First-principles data

We ran DFT (PBEsol) on ordered Sc0.2Al0.8N [I4/m, no. 87] and found that its total (electronic + ionic) dielectric constant is 27. Experiment gives Sc0.2Al0.8N (alloy, P63mc) a static permittivity of 14.7 (film, along c, capacitance-voltage at 500 kHz). When ordered K0.5Rb0.5BrF [I4mm, no. 107] is calculated with DFT (PBEsol), the total (electronic + ionic) dielectric constant is 9. When MgPb3Ga4O10 [P1, no. 1] is calculated with DFT (PBEsol), the total (electronic + ionic) dielectric constant is 16. When ordered Mg0.75Zn0.25S0.5Se0.25Te0.25 [Pm, no. 6] is calculated with DFT (r2SCAN), the total (electronic + ionic) dielectric constant is 8.